Simulation summary

| formula | space group | experiment | functional | remark | polycrystalline shear modulus G [GPa] | polycrystalline Young's modulus E [GPa] | aggregate Poisson's ratio | single-crystal elastic constant C11 [GPa] | single-crystal elastic constant C12 [GPa] | single-crystal elastic constant C13 [GPa] |
|---|---|---|---|---|---|---|---|---|---|---|
| trippkeite copper(II) metaarsenite | - | - | RPBE | it relaxed far from the starting structure | 3.96 | 9.83 | 0.243 | 2.1 | 0.8 | 0.7 |
| alpha-diiron trioxide | No. 167 | shear modulus 91 GPa (hematite, 298 K), Young's modulus 275 GPa (hematite), Poisson's ratio 0.28 (hematite), C11 355.9 GPa (single crystal, 298 K, ultrasonic) | PBE+U | - | 78.2 | 206 | 0.317 | 313 | 149 | 123 |
| Li | Im-3m | shear modulus 4.22 GPa, Young's modulus 11.5 GPa (bcc), Poisson's ratio 0.36 (bcc, 298 K), C11 13.42 GPa (bcc, single crystal, 298 K, adiabatic), C12 11.44 GPa (bcc, single crystal, 298 K) | r2SCAN meta-GGA | - | 4.54 | 12.2 | 0.344 | 14.3 | 12.4 | 12.4 |
| calcium boride (CaB6) | No. 221 | Young's modulus 451.11 GPa (293 K) | PBE+D3 | - | 87.3 | 221 | 0.263 | 452 | 6.9 | 6.9 |
| YAB (yttrium aluminium borate) | - | C11 404.7 GPa (295 K, ultrasonic pulse-echo), C12 211.4 GPa (295 K, ultrasonic pulse-echo), C13 97.5 GPa (295 K, ultrasonic pulse-echo) | r2SCAN meta-GGA | - | 91.6 | 239 | 0.306 | 418 | 212 | 98.5 |
| hafnium tin carbide MAX phase | - | Young's modulus 237 GPa (211 MAX phase) | r2SCAN+rVV10 | - | 96.3 | 238 | 0.238 | 265 | 67.5 | 109 |
| chalcopyrite copper aluminium disulphide | - | - | DFT (PBEsol) | - | 36.2 | 95.9 | 0.325 | 120 | 74.0 | 77.1 |
| CeRu2Si2 | No. 139 | C11 214.5 GPa (tetragonal ThCr2Si2-type, 300 K, elastic constants reported in earlier work), C12 67 GPa (tetragonal ThCr2Si2-type, 300 K, elastic constants reported in earlier work), C13 80.6 GPa (tetragonal ThCr2Si2-type, 300 K, elastic constants reported in earlier work) | vdW-DF-cx | - | 77.9 | 201 | 0.291 | 256 | 155 | 97.6 |